DFT results

With HSEsol, we obtain for CaRhN [P4/mmm] an atomic volume of 15.7 Å^3/atom.

Calculations on rhombohedral Al4C3 [R-3m] (+1% uniaxial strain along [11-20]) with PET-MAD-S 1.6 (machine-learned potential) yield an atomic volume of 11.6 Å^3/atom. In the lab, unstrained Al4C3 (R-3m) shows a volume of 11.42 Å³/atom (diffraction).

With GFN1-xTB (tight binding), we obtain for indium nitride [F-43m] an atomic volume of 17.4 Å^3/atom. Measurements on InN (P63mc) find a volume of 15.39 Å³/atom (diffraction).

With r2SCAN+D3(BJ), we obtain for Cu4Zr6TiSc [I4mm] an atomic volume of 18.3 Å^3/atom.

With LAK, we obtain for Hf2CAs [P63/mmc] an atomic volume of 16.1 Å^3/atom.

With PET-OMat-S+D3(BJ) (machine-learned potential), we obtain for ordered CdS0.4Te0.6 [Imm2] an atomic volume of 30.5 Å^3/atom.

With HSE, we obtain for SnIn2BeAs2P2 [C2] (at 1 GPa) an atomic volume of 23.5 Å^3/atom.

Calculations on RuPbTeO6 [P312] (at 10 GPa) with vdW-DF2 yield an atomic volume of 13.9 Å^3/atom.

With MS-PBEl, we obtain for Cr4NbTi [F-43m] an atomic volume of 13.4 Å^3/atom.

Calculations on 2H-CuYO2 with r²SCAN yield an atomic volume of 15.3 Å^3/atom.

With LDA, we obtain for ordered Ga0.25Al0.75As0.5P0.25Sb0.25 [Cm] an atomic volume of 23.1 Å^3/atom.

Calculations on CdSbI [P21/m] with optB88-vdW yield an atomic volume of 40.5 Å^3/atom.

With LDA, we obtain for Sc2RbCl7 [Cmmm] (+3% biaxial strain in the (001) plane) an atomic volume of 25.8 Å^3/atom.

With vdW-DF3-opt2, we obtain for CuIrMg4 [I422] (at 10 GPa) an atomic volume of 16.1 Å^3/atom.

With r²SCAN, we obtain for YLa2Mg [P4mm] an atomic volume of 32.8 Å^3/atom.

Calculations on HfNb2Al [P4/mmm] with HSE yield an atomic volume of 18.5 Å^3/atom.

Calculations on Ga3AlPAs3 [P3m1] (+2% biaxial strain in the (0001) plane) with AM05 yield an atomic volume of 22.9 Å^3/atom.

With rev-vdW-DF2, we obtain for GaIn2Ca3 [Cmmm] an atomic volume of 27.0 Å^3/atom.

With GGA-PBEsol, we obtain for ordered LaRuSi0.25Ge0.75 [I4mm] an atomic volume of 21.3 Å^3/atom.

Calculations on TlK2CsF4 [Cm] with r2SCAN+D3(BJ)-ATM yield an atomic volume of 21.9 Å^3/atom.

With rVV10, we obtain for Ga6Se5S [Cm] (remark: doubtful: it relaxed to a cell whose proportions differ from the given one's by over 8%) an atomic volume of 25.2 Å^3/atom.

With GGA-PBEsol, we obtain for ZnCd5S4Se2 [P3m1] an atomic volume of 24.9 Å^3/atom.

Calculations on BiAlO3 [Cm] with MACE-MPA-0 (machine-learned potential) yield an atomic volume of 12.5 Å^3/atom.

Calculations on KC2N2Br [C2/m] with r²SCAN yield an atomic volume of 23.3 Å^3/atom.